First-principles data

At the PBEsol level, In3GaP4 (space group I-43m) shows a volume of 19.3 Å^3/atom. At the optB88-vdW level, anatase IrO2 shows a bulk modulus K of 212 GPa. At the r²SCAN level, In2SeS (space group Pmn21) (under biaxial strain of -0.8% in the (001) plane) shows a hole effective mass mh* harmonically averaged over directions of 0.518 m0, a total energy per atom referenced to zero strain of 0.649 meV atom⁻¹ and an average of the two in-plane principal stresses (tension taken as positive) of -0.444 GPa. According to PET-MAD-S 1.6 (machine-learned potential), MgZnHfSnO6 (space group R3) (ε = +2.4% along [0001], all other strain components zero) has a total energy per atom referenced to zero strain of 5.067 meV atom⁻¹ and an axial stress under uniaxial loading (tensile positive) of 5.824 GPa. At the MACE-MPA-0 (machine-learned potential) level, ScBi2GaO6 (space group R-3) shows a bulk modulus K of 96 GPa. According to SCAN, SrZn2 (space group Imma) (in the LaZn2 lattice) has a density of states within about 0.4 eV of the Fermi energy of 0.521 states/eV per atom. According to PBEsol, MnFeGe (space group P63/mmc) (+0.5% biaxial strain in the (0001) plane) has a volume of 11.8 Å^3/atom. Experimentally, Sr2Ta2O7 (Cmc21) has a volume of 13.84 Å³/atom (diffraction). At the PET-MAD-S 1.6 (machine-learned potential) level, Sr2Ta2O7 (space group Fd-3m) shows a volume of 13.7 Å^3/atom.